First-principles data

| compound | space group | method | remark | formation energy from the elements [eV atom⁻¹] | lab value |
|---|---|---|---|---|---|
| Au3InSb2 | I4/mmm | rev-vdW-DF2 | - | -0.09 | - |
| Ni5Ti | Cmmm | LDA | - | -0.35 | - |
| LaPt2Si2Zn | P-3m1 | r²SCAN | - | -0.89 | - |
| Ni2SnO4 | Fd-3m | r²SCAN | not the ground state | -1.40 | - |
| Cu2GaSr | R-3m | N12 | - | -0.19 | - |
| Ge2LaO7Sc | C2 | LDA | doubtful: it includes the strain energy of another functional's geometry | -2.84 | - |
| BeHgCdS3 | Imm2 | PBEsol | - | -0.57 | - |
| AuSn | P2_1/m | r²SCAN | - | -0.10 | AuSn (P63/mmc): formation enthalpy -0.158 eV per atom (at 273 K, by metal solution calorimetry) |
| Al2Sc | P6/mmm | r²SCAN | - | -0.51 | Al2Sc (Fd-3m): formation enthalpy -141.6 kJ/mol (reaction calorimetry) |
| PdSr2 | Fm-3m | TM | - | -0.25 | - |
| In3Ir2Mg3Ru | P-62m | HSE06 | - | -0.19 | - |
| MgPd2Zn | Fm-3m | LDA | - | -0.66 | - |
| Be2PN3 | Cmc21 | WC | doubtful: it includes the strain energy of another functional's geometry | -1.09 | - |
| F5Na2OP | Imm2 | SevenNet-0 (machine-learned potential) | - | -2.53 | - |
| AlCa2O6Ta | Fm-3m | SevenNet-0 (machine-learned potential) | - | -3.06 | - |
| AuO2Sc | P6_3/mmc | RPA@r²SCAN | - | -2.41 | - |
| Hg4PbSe4Te | Imm2 | PBEsol | - | -0.17 | - |
| Br6InLi2Rb | R-3 | LDA | doubtful: it includes the strain energy of another functional's geometry | -1.58 | - |
| HfLu2Au | P4/mmm | r²SCAN+SOC | - | -0.40 | - |
| Ag2CdSnTe4 | I-42m | HSE06 | - | -0.32 | - |
| Bi2Sc3 | R-3m | r²SCAN+rVV10 | - | -0.57 | - |
| AlNa3P2 | Ibam | r²SCAN | - | -0.65 | - |
| CaMg2PdPt | Cmcm | r²SCAN+SOC | doubtful: it includes the strain energy of another functional's geometry | -0.69 | - |
| Sc3AgGa2 | P4/mmm | r²SCAN | - | -0.54 | - |